Simulation summary

| Compound | Space group | Case | Functional | Remark | Result | measured |
|---|---|---|---|---|---|---|
| Pb<sub>7</sub>Se<sub>3</sub>Te<sub>4</sub> | Cm, #8 | neutral Te-on-Pb antisite defect (site 7 of 7), 42-atom cell | LDA | doubtful: the moment doesn't fit the electron count, so bands are partly filled on this k-mesh | total magnetic moment per cell 1.72 μ_B; largest single-site spin moment (m<sub>max</sub>) 0.698 μ_B | - |
| Zr3NbTi2Ge4 | Amm2 | - | SevenNet-0 (machine-learned potential) | - | ΔE<sub>f</sub> -0.73 eV/atom | - |
| TiIrAl<sub>5</sub> | P4/mmm, #123 | substitutional Ru impurity at the Ir site, 1 in 4 | GGA-PBEsol | - | substitutional energy 0.62 eV | - |
| SrPdGa<sub>2</sub>Si | C2, #5 | - | GGA-PBEsol | - | bulk modulus B 82 GPa | - |
| Ti<sub>5</sub>Mo | P-1, #2 | (110) surface plane, 5.3 Å film | HSE | - | calculated band-gap energy 0.00 eV | - |
| YNi<sub>2</sub>Al<sub>2</sub> | I4/mmm, #139 | (100) surface plane, 7.9 Å film | LDA | doubtful: it includes the strain energy of another functional's geometry | specific surface energy 1.80 J m⁻² | - |
| Sr<sub>2</sub>Pt<sub>3</sub>AgAl<sub>4</sub> | P-4m2, #115 | neutral Sr monovacancy, 30-atom cell | HSE12s | - | density of states N(E) averaged over approximately E<sub>F</sub> ± 0.4 eV 0.416 states/eV per atom | - |
| ordered Zr<sub>0.5</sub>Ti<sub>1.5</sub>CS | P3m1, #156 | - | LDA | - | density of states N(E) averaged over approximately E<sub>F</sub> ± 0.4 eV 0.302 states/eV per atom | - |
| AgZn7Ga4 | P-3m1 | neutral Zn vacancy (site 1 of 4), 48-atom cell, from the pure elements | HSE | doubtful: it includes the strain energy of another functional's geometry | formation energy E<sub>f</sub> 0.28 eV | - |
| TiGeO<sub>4</sub> | P2<sub>1</sub>/c, #14 | (001) surface plane, 7.4 Å film | PBEsol+U | doubtful: it includes the strain energy of another functional's geometry | specific surface energy 1.46 J m⁻² | - |
| ordered Hf<sub>0.5</sub>Ti<sub>0.5</sub>TaGe | I4mm, #107 | (100) surface plane, 3.8 Å film | r²SCAN | - | density of states N(E) averaged over approximately E<sub>F</sub> ± 0.2 eV 1.262 states/eV per atom | - |
| skutterudite rhodium triphosphide | - | substitutional Ru impurity at the Rh site, 1 in 8 | r2SCAN+rVV10 | - | density of states N(E) averaged over approximately E<sub>F</sub> ± 0.4 eV 0.113 states/eV per atom | - |
| HoTlS<sub>2</sub> | R-3m, #166 | (11-20) surface plane, 4.0 Å film | GGA-PBEsol | not the ground state | specific surface energy 0.54 J m⁻² | - |
| Ti<sub>8</sub>Si | I4/mmm, #139 | (100) surface plane, 4.3 Å film | PET-OMat-S (machine-learned potential) | - | specific surface energy 1.85 J m⁻² | - |
| Ta<sub>6</sub>Mo<sub>2</sub>W<sub>3</sub>Co | Immm, #71 | - | r²SCAN | - | transverse wave speed c<sub>T</sub> in a polycrystalline solid 2.509 km s⁻¹; Debye temperature from elastic constants 329.7 K | - |
| mercuric oxide (HgO) | P3<sub>2</sub>21, #154 | substitutional Pd impurity at the Hg site, 1 in 12 | DD-r2SCANH | - | calculated largest E<sub>g</sub> near the Fermi energy 1.965 eV; calculated HOMO-LUMO energy gap ΔE<sub>HL</sub> 1.965 eV | undoped HgO (Pnma): band gap = 1.9 eV (powder) |
| GeSSe | Pmm2 | - | rVV10 | doubtful: it relaxed to a cell whose proportions differ from the given one's by over 8%; without LO-TO splitting | ω<sub>max</sub>(Γ) 379 1/cm | - |
| CoNiCuSi | F-43m, #216 | substitutional Mn impurity at the Co site, 1 in 8 | HSE | - | density of states N(E) averaged over approximately E<sub>F</sub> ± 0.4 eV 0.286 states/eV per atom; spin polarisation in the vicinity of the Fermi level -12.05 % | - |
| AlIn2GaPAs3 | Cm | - | r²SCAN | - | mean separation ⟨d⟩ between indium and its 4 closest neighbors 2.583 angstrom; mean separation ⟨d⟩ between aluminum and its 4 closest neighbors 2.457 angstrom | - |
| Cd4S3Te | Cm | (010) surface, 4.2 Å film | HSE | - | electron affinity χ 3.28 eV | - |
| MoCo2Al | P4/mmm | (110) surface, 7.6 Å film | GGA-PBEsol | - | WF 4.74 eV | - |
| ordered Hf<sub>0.5</sub>Zr<sub>0.5</sub>Pd<sub>2</sub>In | P-6m2, #187 | (11-20) surface plane, 11.2 Å film | SOGGA | doubtful: it includes the strain energy of another functional's geometry | specific surface energy 1.70 J m⁻² | - |
| CsRbPdSe<sub>2</sub> | Imm2, #44 | (010) surface plane, 11.4 Å film | HSE12 | - | calculated lowest direct bandgap 1.903 eV | - |
| Ti<sub>2</sub>RhN | R-3m, #166 | (11-20) surface plane, 8.7 Å film | HISS | - | density of states N(E) averaged over approximately E<sub>F</sub> ± 0.2 eV 0.554 states/eV per atom | - |
| H3OBr | - | neutral H vacancy in a sheet, 35-atom cell, from the pure elements | LDA | doubtful: it includes the strain energy of another functional's geometry | formation energy E<sub>f</sub> 2.70 eV | - |
| potassium trifluorostannate(II) (KSnF<sub>3</sub>) | R-3, #148 | (10-11) surface plane, 21.4 Å film | r²SCAN | - | ionization potential 5.12 eV | - |
| ilmenite-type ZnSiO3 | R-3 | Fe substituting for Zn, 1 in 8 | SCAN+rVV10 | - | calculated largest E<sub>g</sub> near the Fermi energy 2.284 eV; calculated HOMO-LUMO energy gap ΔE<sub>HL</sub> 0.000 eV | - |
| CdAl<sub>2</sub>SnO<sub>6</sub> | R3, #146 | substitutional Na impurity at the Cd site, 1 in 7 | GAM | doubtful: the moment doesn't fit the electron count, so bands are partly filled on this k-mesh | total magnetic moment per cell 0.521 μ_B; largest single-site spin moment (m<sub>max</sub>) 0.027 μ_B | - |
| Sc<sub>2</sub>HfP<sub>2</sub> | P4/mbm, #127 | - | GGA-PBEsol | - | lowest optical phonon frequency at Γ (imaginary shown as negative) 107.6 1/cm | - |
| Cs<sub>2</sub>CrF<sub>6</sub> | Fm-3m, #225 | (110) surface plane, 9.4 Å film | r²SCAN | - | z<sub>max</sub> − z<sub>min</sub> of the slab's atomic positions 8.812 angstrom | - |
| SrGe<sub>2</sub>I<sub>5</sub>Br | Cm, #8 | - | LDA | - | electron effective mass 0.52 mₑ | - |
| Pd<sub>3</sub>CuGa<sub>2</sub> | Ibam, #72 | (010) surface plane, 13.1 Å film | HSE | doubtful | WF 4.69 eV | - |